| Formula | Symmetry | Case | Functional | Remark | Result | experiment |
|---|---|---|---|---|---|---|
| cubic perovskite SrFeO3 | - | - | r2SCAN meta-GGA | doubtful | electron spin polarization in an energy window around E_F 13.05 % | - |
| CdPtNiPb | F-43m | - | HSE06 hybrid DFT | - | V/N 17.5 Å3/atom | - |
| Sn2SiGe3 | Imm2 | - | SOGGA11 | doubtful: it includes the strain energy of another functional's geometry | formation energy 0.08 eV atom⁻¹ | - |
| CaCd2Ga2N4 | Cm | on the lattice of CaMg2Ga2N4 | DFT (PBEsol) | - | calculated band gap 0.63 eV | - |
| hexagonal HfB2 | - | - | TPSS | - | electronic density of states near the Fermi level (within about 0.4 eV) 0.094 states/eV per atom | - |
| Cu2IrZn | P4/mmm | - | r²SCAN+SOC | - | V/N 12.6 Å3/atom | - |
| Zr6Ga2FeN3 | C2/m | - | r²SCAN+rVV10 | - | electronic density of states near the Fermi level (within about 0.4 eV) 0.379 states/eV per atom; electron spin polarization in an energy window around E_F 11.45 %; largest local spin magnetic moment μ_spin 2.788 μ_B | - |
| black P | - | -1.5% uniaxial strain along [100] | r²SCAN+D3(BJ) | - | V/N 19.4 Å3/atom | unstrained P (Cmce): volume 19.03 Å³/atom (293 K, diffraction) |
| SiGeO4 | Cc | -0.8% biaxial strain in the (001) plane | r2SCAN meta-GGA | - | V/N 15.3 Å3/atom | - |
| BaBiSbO6 | P312 | on the lattice of BaBiAsO6 | MN12-SX | - | calculated band gap 3.97 eV | - |
| SrCoF6 | R-3m | +0.75% uniaxial strain along [1-100] | DFT (PBEsol) | doubtful | strain energy E_s 0.120 meV per atom; tension-positive uniaxial stress 0.345 GPa | - |
| TbRu2B2 | I4/mmm | -1.5% uniaxial strain along [110], other dimensions held | PBEsol+SOC | - | electronic density of states near the Fermi level (within about 0.2 eV) 1.678 states/eV per atom; largest local spin magnetic moment μ_spin 5.769 μ_B; largest magnitude of the atomic orbital moment μ_L 1.461 μ_B | - |
| Sr2NaLaIr | P4/mmm | - | BLYP | - | electronic density of states near the Fermi level (within about 0.2 eV) 0.588 states/eV per atom | - |
| GeSi8C | R3m | +0.5% biaxial strain in the (10-10) plane | PET-OMat-S (machine-learned potential) | - | strain energy E_s 0.517 meV per atom; average in-plane stress (σ_xx + σ_yy)/2 (tensile > 0) 0.936 GPa | - |
| RbK4CuO2Se | P4/mmm | - | r²SCAN+D4 | - | lowest ω_opt(Γ) (< 0 if imaginary) 58.62 cm⁻¹; direction-averaged optical dielectric constant 3.095; static refractive index n(0) averaged over directions 1.759 | - |
| ZnHfBi | P4/nmm | - | r²SCAN+SOC | - | formation energy -0.18 eV atom⁻¹ | - |
| KGeSb | P63mc | - | r²SCAN+SOC | - | hole effective mass m_h* harmonically averaged over directions 0.247 mₑ | - |
| α-Ga2O3 | - | +4.5% uniaxial strain along [1-100], other dimensions held | GFN1-xTB (tight binding) | - | strain energy E_s 11.77 meV per atom; tension-positive uniaxial stress 6.761 GPa | - |
| Ba2In2O5 | I-42m | - | HSE06 hybrid DFT | - | calculated band gap 3.03 eV | Ba2In2O5 (Ima2): optical gap 2.94 eV (at an unstated temperature, by diffuse reflectance spectroscopy, on a polycrystal) |
| In2SbTe | P4/mmm | - | DFT (PBEsol) | - | electronic density of states near the Fermi level (within about 0.2 eV) 0.344 states/eV per atom; average electron speed at the Fermi level 9.721 10⁵ m/s; direction-averaged Drude plasma frequency 6.094 eV; free-carrier plasma energy in the ab plane 6.176 eV; Drude plasma frequency for light polarized along c 5.926 eV; mean ρ_0 × λ over crystal directions 14.88 10⁻¹⁶ Ω m² | - |
| Cd5S3Se2 | R3m | - | r2SCAN meta-GGA | doubtful | phonon thermal conductivity along the c-axis at 300 K 5.305 W m-1 K-1 | - |
| Cs2PbClBr5 | I4mm | - | BLYP | doubtful: it includes the strain energy of another functional's geometry | formation energy -1.19 eV atom⁻¹ | - |
| MgCaZn3Se5 | Imm2 | - | SevenNet-l3i5 (machine-learned potential) | without LO-TO splitting | top zone-centre optical mode 295 cm⁻¹ | - |
| Nb2Pd3Pt3 | C222 | - | BEEF-vdW | - | formation energy -0.52 eV atom⁻¹ | - |
| hexagonal FeGe | P6/mmm | +1.5% biaxial strain in the (10-10) plane | DFT (PBEsol) | without LO-TO splitting | top zone-centre optical mode 336 cm⁻¹ | unstrained FeGe (cubic B20, P213): highest zone-centre phonon 290 cm⁻¹ (single crystal, far-infrared reflectivity) |
| GaAl2InPAs3 | Pm | - | r2SCAN meta-GGA | - | V/N 23.5 Å3/atom | - |
| CoCr2SnO6 | R3 | - | r2SCAN meta-GGA | - | lowest ω_opt(Γ) (< 0 if imaginary) 166.8 cm⁻¹ | - |
| Sr2ZnSbAs | Cmc21 | - | PET-OMat-S+D3(BJ) (machine-learned potential) | - | shear modulus (VRH average) 26.21 GPa; Young's modulus E in the Hill approximation 63.54 GPa; Poisson's ratio (Voigt–Reuss–Hill average) 0.212; longitudinal sound velocity v_l (polycrystalline) 3.792 km/s; transverse wave speed c_T in a polycrystalline solid 2.292 km/s; Debye temperature (elastic) 245.2 K | - |
| HfSiGe2O8 | Cmm2 | - | DFT (PBEsol) | - | calculated band gap 2.25 eV | - |
| Cd8S6SeTe | R3m | -2% uniaxial strain along [0001] | DFT (PBEsol) | without LO-TO splitting | top zone-centre optical mode 294 cm⁻¹ | - |
| TaNbN | P-3m1 | - | PBEsol+DMFT | - | largest long-lived d-shell local moment in the paramagnetic state 0.077 μ_B; largest unscreened (instantaneous) d-shell local moment 1.676 μ_B; m*/m_band 1.050 | - |
| Sr5TeS3Se | Cm | - | SevenNet-0 (machine-learned potential) | - | V/N 30.6 Å3/atom | - |